First-principles data

C24H22N2O4 in P-1 / PET-OMat-S+D3(BJ) (machine-learned potential) (remark: without LO-TO splitting) / highest optical phonon frequency at Γ: 3184 cm^-1
Mg2HgS2Te in Cm / GGA-PBEsol (remark: without LO-TO splitting) / highest optical phonon frequency at Γ: 351 cm^-1
FeSnSi2 in Cmcm, on the lattice of FeAlSi2 / r2SCAN-L / DOS near EF (about ±0.2 eV): 0.388 states/eV per atom
PdAuAg2 in P-3m1 / LAK / cell volume per atom: 22.3 Å³ per atom
Hf5Al3 in I4/mcm / r²SCAN / calculated Eg: 0.00 eV
SiGe in Cm, on the lattice of SiSn / GGA-PBEsol / DOS near EF (about ±0.4 eV): 0.080 states/eV per atom
lithium fluorosilicate (Li2SiF6) in P321, on the lattice of Li2GeF6 / GGA-PBEsol / electron band mass: 0.66 m_0
Pt2VTeSe5 in Cm / MACE-MPA-0 (machine-learned potential) / Voigt–Reuss–Hill shear modulus: 12.52 GPa / E_Hill: 33.54 GPa / VRH Poisson's ratio: 0.340 / longitudinal sound speed in the polycrystalline material: 2.618 km s⁻¹ / polycrystalline shear wave velocity: 1.289 km s⁻¹ / Debye temperature from elastic wave velocities: 150.2 K
Cs4BeAsP in R3m / rSCAN / cell volume per atom: 42.4 Å³ per atom
Pt2Sn5 in R-3m / r²SCAN / formation energy per atom: -0.31 eV per atom
ScCu4Sn in F-43m / HSE / calculated Eg: 0.00 eV
WPd6Ga in P4/mmm, +2% biaxial strain in the (100) plane / GGA-PBEsol / DOS near EF (about ±0.2 eV): 0.691 states/eV per atom / energy relative to the unstrained structure: 8.842 meV per atom / average in-plane stress (tensile positive): 4.856 GPa
zinc cyanamide (ZnCN2) in R-3m / r2SCAN+rVV10 / calculated smallest direct gap: 3.746 eV
RuAl2 in Fddd, +1% biaxial strain in the (001) plane / r²SCAN / calculated Eg: 0.23 eV [experiment: unstrained RuAl2 (Fddd): band gap = 0.3 eV (polycrystal, 95% dense, Arrhenius fit of resistivity above 500 K)]
Ag2CoI4 in P-42m, spins up-up-down / GGA-PBEsol / highest spin moment of any atom: 2.293 Bohr magnetons / E − E(parallel-spin start): -6.020 meV per Co atom
GaS in Pnnm / DFT-LDA / bulk elastic modulus: 46 GPa [experiment: GaS (P63/mmc): bulk modulus = 37 GPa]